| Formula | Symmetry | Case | Theory | Remark | Highest Γ-point phonon frequency [cm⁻¹] | experiment |
|---|---|---|---|---|---|---|
| zinc tin trioxide | #12 | - | rigid-ion Morse (force field) | without LO-TO splitting | 786 | - |
| PtSrSb | #187 | - | GGA-PBE | without LO-TO splitting | 181 | - |
| B2PN | #115 | - | r²SCAN | without LO-TO splitting | 920 | - |
| NbSi | #65 | - | MACE-MPA-0 (machine-learned potential) | without LO-TO splitting | 331 | - |
| tetragonal lead(II) titanate | - | +2% biaxial strain in the (001) plane, other dimensions held | GGA-PBEsol | without LO-TO splitting | 663 | unstrained PbTiO3 (tetragonal, P4mm): highest zone-centre phonon = 794 cm⁻¹ (single crystal, A1(LO3) mode, Raman) |
| Mg2SrF6 | #164 | - | SevenNet-l3i5 (machine-learned potential) | without LO-TO splitting | 484 | - |
| AuLiCl2 | #166 | - | SevenNet-0 (machine-learned potential) | without LO-TO splitting | 264 | - |
| Nb8C5 | #166 | - | SevenNet-l3i5 (machine-learned potential) | without LO-TO splitting | 602 | - |
| rhombohedral germanium(II) telluride | - | -1% biaxial strain in the (0001) plane | PET-OMat-S (machine-learned potential) | without LO-TO splitting | 153 | unstrained GeTe (R3m): highest zone-centre phonon = 123 cm⁻¹ (Raman) |
| ordered Zr0.25Ti0.75S2 | #65 | - | GFN1-xTB (tight binding) | doubtful: it relaxed to a cell whose proportions differ from the given one's by over 8%; without LO-TO splitting | 394 | - |
| Ti2SrSnO6 | #99 | - | MACE-MPA-0+D3(BJ) (machine-learned potential) | doubtful: it relaxed to a cell whose proportions differ from the given one's by over 8%; without LO-TO splitting | 835 | - |
| TaSi | #225 | - | GGA-PBEsol | without LO-TO splitting | 371 | - |
| vacancy-ordered double perovskite Rb2SnBr6 | Fm-3m | - | GGA-PBEsol | without LO-TO splitting | 211 | - |
| GeSi3 | P3m1 | +1.5% biaxial strain in the (0001) plane | CHGNet 0.3.0 (machine-learned potential) | without LO-TO splitting | 364 | Si0.75Ge0.25 (diamond-type random alloy, Fd-3m): highest zone-centre phonon = 502 cm⁻¹ (film, 300 K, Raman scattering) |
| Co5Fe2 | #139 | - | EAM (force field) | without LO-TO splitting | 302 | - |
| ordered TiGe0.5Si0.5O4 | #12 | - | SevenNet-0 (machine-learned potential) | without LO-TO splitting | 787 | - |
| WReO6 | P4/mmm | - | MACE-MPA-0 (machine-learned potential) | without LO-TO splitting | 930 | - |
| ordered Sn0.5Si0.5O2 | #3 | - | rigid-ion Morse (force field) | without LO-TO splitting | 994 | - |
| WOTe | P-6m2 | on the lattice of WOSe | rev-vdW-DF2 | doubtful: differences from other cells or methods may come from unequal k-meshes, smearings or other settings; without LO-TO splitting | 675 | - |
| stannous selenide | - | two-dimensional (2D) nanosheet, +2.4% biaxial strain in its plane | GGA-PBE | without LO-TO splitting | 199 | - |
| ordered W0.25Mo0.75S1.5Se0.5 | #187 | - | PET-OMat-S+D3(BJ) (machine-learned potential) | without LO-TO splitting | 459 | - |
| NiMoSi4 | #166 | - | MACE-MPA-0 (machine-learned potential) | doubtful: it relaxed to a cell whose proportions differ from the given one's by over 8%; without LO-TO splitting | 368 | - |
| SbB3N4 | #25 | - | GFN1-xTB (tight binding) | without LO-TO splitting | 1608 | - |
| BNT | #99 | - | MACE-MPA-0 (machine-learned potential) | doubtful: it relaxed to a cell whose proportions differ from the given one's by over 8%; without LO-TO splitting | 785 | - |
| rocksalt cadmium monosulfide | - | +4.5% biaxial strain in the (001) plane | GGA-PBEsol | without LO-TO splitting | 213 | CdS (F-43m): highest zone-centre phonon = 246 cm⁻¹ (film, 4.1 nm, 100 K, in situ resonant Raman) |
| GaHgSeTe | #5 | - | MACE-MPA-0 (machine-learned potential) | doubtful: it relaxed to a cell whose proportions differ from the given one's by over 8%; without LO-TO splitting | 223 | - |
| Sc3LaO6 | #156 | - | MACE-MPA-0 (machine-learned potential) | without LO-TO splitting | 637 | - |
| AlBaSi | #187 | - | GGA-PBEsol | without LO-TO splitting | 417 | - |
| B1 strontium monosulfide | - | - | PBE+D3(BJ) | without LO-TO splitting | 187 | zone-centre TO phonon = 185 cm⁻¹ |
| Lu4Sb2O | #139 | - | MACE-MPA-0 (machine-learned potential) | doubtful: it relaxed to a cell whose proportions differ from the given one's by over 8%; without LO-TO splitting | 329 | - |
| purple plague (gold dialuminide) | #225 | +1.6% uniaxial strain along [001] | GGA-PBEsol | without LO-TO splitting | 273 | - |
| ordered Hg0.5Zn0.5S0.5Te0.5 | #160 | - | PET-OMat-S (machine-learned potential) | without LO-TO splitting | 286 | - |